Computed values

sodium azide (space group I4/mcm, No. 140) was studied in r2SCAN, where its mean electron mass equals 0.98 electron masses. Within PBEsol, TeSe3O (space group P1) (remark: without LO-TO splitting) is found to have a top optical phonon of 544 cm⁻¹. Within MACE-MPA-0 (machine-learned potential), enargite Cu3AsS4 ((100) biaxial strain, ε∥ = +1%, ε⊥ = 0) is found to have a lowest optical phonon at the zone centre (negative if imaginary) of 59.64 cm⁻¹. Within GAM, inverse perovskite Sr3NSb (biaxial ε∥ = -2%, (001) plane) is found to have a calculated band gap of 0.00 eV. Experiment gives Sr3NSb (Pm-3m) an optical gap of 1.15 eV (at an unstated temperature, by diffuse reflectance, on a powder). Within MVS, BaIr2Ni (space group R3m) is found to have a density of states within about 0.2 eV of the Fermi level of 0.933 states/eV per atom and a mean Fermi velocity of 1.079 10⁵ m/s. Within PET-MAD-S 1.6 (machine-learned potential), Na2BaS2 (space group P-3m1, No. 164) is found to have a bulk modulus of 38 GPa. Within PBEsol, Pb2Zn2S3Se (space group R3m, No. 160) (remark: without LO-TO splitting) is found to have a top optical phonon of 308 cm⁻¹. Within r2SCAN, Pb3Ge2SeTe4 (space group R3m, No. 160) is found to have a mean electron mass of 0.13 electron masses. FrPdO2 (space group Cmcm, No. 63) was studied in HSE06, where its volume equals 25.6 Å³ per atom. Within MACE-MPA-0 (machine-learned potential), CeCuOSe (space group P4/nmm, No. 129) is found to have a shear modulus (Hill average) of 30.37 GPa, a Young's modulus (Hill average) of 79.89 GPa, an elastic constant C11 of 139.8 GPa, an elastic constant C12 of 44.96 GPa, an elastic constant C13 of 52.10 GPa and an elastic constant C33 of 85.45 GPa. Within PBEsol, Pt4ZnGa3Ge4 (space group P-43m, No. 215) is found to have a calculated band gap of 0.00 eV. Within PET-OMat-S+D3(BJ) (machine-learned potential), CsRbK2I4 (space group P2/m, No. 10) is found to have a shear modulus (Hill average) of 5.42 GPa, a Young's modulus (Hill average) of 14.07 GPa, a Poisson's ratio (Hill average) of 0.297, a longitudinal speed of sound in a polycrystal of 2.320 km/s, a transverse speed of sound in a polycrystal of 1.247 km/s and an elastic Debye temperature of 114.2 K.